With HSE06, we obtain for the (110) surface of WVO4 in I41md (7.1 Å film) a calculated E_gap of 0.00 eV.

Calculations on a film, in (110) orientation, of Ba1 Sr2 Zn1 (≈8-Å-thick layer with the outermost Ba substituted by K, indices in the ordered crystal's lattice basis) with HSE12s+SOC yield a calculated E_gap of 0.00 eV.

Calculations on the (010) face of Ca1 La2 O6 Zr1 in P2_1/c, #14 (6.0 Å slab) with SG4 yield a calculated E_gap of 3.22 eV.

With HSE06, we obtain for Zn2TiSnO6 in R3 a calculated E_gap of 4.47 eV.

Calculations on a film, in (101) orientation, of Ca1 Cl2 (film thickness ~14 Å) with HISS yield a calculated E_gap of 7.09 eV.

Calculations on a (10-11) film of RuRh (about 9 Å thick ({20-21} on the underlying hexagonal axes), with Pt for the outermost Rh) with HISS yield a calculated E_gap of 0.00 eV.

With r²SCAN, we obtain for Al3 Ga2 Zn3 in R-3m, #166 a calculated E_gap of 0.00 eV.

With HSE06, we obtain for Nb1 Ta2 W5 in I4/mmm, #139 a calculated E_gap of 0.00 eV.

With HISS, we obtain for the (001) face of Fe4 Ge6 Hf1 in I-42m, #121 (8.6 Å slab) a calculated E_gap of 0.63 eV.

Calculations on a (001) film of ZrMnGe (about 14 Å thick (on the ordered crystal's own axes), with Ta for the outermost Zr) with HSEsol yield a calculated E_gap of 0.00 eV.

Calculations on the (100) face of Cu2 Ge1 S1 Se2 in Cmc2_1, #36 (17.3 Å slab) with HSE06 yield a calculated E_gap of 1.36 eV.

With HISS+SOC, we obtain for the (100) surface of IrBiS in Pca21 (12.3 Å film) a calculated E_gap of 0.84 eV.

Experiment gives Ba1 S3 (P-421m) a band gap of 2.6 eV (film, 295 K, optical transmission). Calculations on Ba1 S3 in Aea2, #41 with DD-PBE0 yield a calculated E_gap of 2.59 eV.

With r2SCAN+SOC, we obtain for the (001) face of Au1 Pd8 Zn2 in C2/m, #12 (11.8 Å slab) a calculated E_gap of 0.00 eV.

With r²SCAN, we obtain for the (100) face of Ba1 Ga3 Mg1 in I-4m2, #119 (13.5 Å slab) a calculated E_gap of 0.00 eV.

With r²SCAN, we obtain for F3 In1 Mn1 in Ama2, #40 (remark: not the ground state) a calculated E_gap of 2.25 eV.

Calculations on BaSrCdAs2 in Cmc21 with r2SCAN+D3(BJ)-ATM yield a calculated E_gap of 1.01 eV.

With r²SCAN, we obtain for the (10-10) surface of Sc3NiAl3Si2 in P-62m (22.7 Å film) a calculated E_gap of 0.00 eV.

Calculations on the (10-11) face of Ag2 Al2 Cu1 in R-3m, #166 (9.9 Å slab) with HISS yield a calculated E_gap of 0.00 eV.

Calculations on the (100) face of As2 Ga1 In2 Sb1 in I-4m2, #119 (6.4 Å slab) with r²SCAN yield a calculated E_gap of 0.26 eV.

With HSE06, we obtain for a film, in (100) orientation, of Bi1 In1 Sn1 (about 9 Å thick, with gold in place of the outermost indium) a calculated E_gap of 0.00 eV.

With HSE06, we obtain for TaNb2Mo3 in Cmm2 a calculated E_gap of 0.00 eV.

Calculations on Ca3 In4 O9 in R32, #155 with r²SCAN yield a calculated E_gap of 2.27 eV.

With r2SCAN+rVV10, we obtain for Pt1 S6 Sn1 Zr1 in Cm, #8 a calculated E_gap of 1.37 eV.

Calculations on the (001) face of Ru2 Si1 in C2/m, #12 (21.7 Å slab) with PBEsol yield a calculated E_gap of 0.00 eV.

With HSEsol, we obtain for C4 Co1 N6 in P4_2/mnm, #136 a calculated E_gap of 3.72 eV.

Calculations on the (100) face of Ba1 Ge3 Pd1 in I4mm, #107 (4.5 Å slab) with PBEsol yield a calculated E_gap of 0.00 eV.

Calculations on Mo1 Ru5 Ta1 W1 in Cm, #8 with rev-vdW-DF2 yield a calculated E_gap of 0.00 eV.

Calculations on a (100) film of Fe3Ir8 (about 8 Å thick ({510} on the underlying cubic axes)) with HSEsol yield a calculated E_gap of 0.00 eV.

Calculations on Mo3 S6 Te2 Zr1 in Imm2, #44 with HSE06+D3(BJ) yield a calculated E_gap of 0.00 eV.

Calculations on the (010) face of ordered Cd0.75Hg0.25S in Pmn2_1, #31 (14.3 Å slab) with PBEsol yield a calculated E_gap of 1.04 eV.

Calculations on the (110) face of Ba3 O1 in Cmme, #67 (12.0 Å slab) with HSE06 yield a calculated E_gap of 0.00 eV.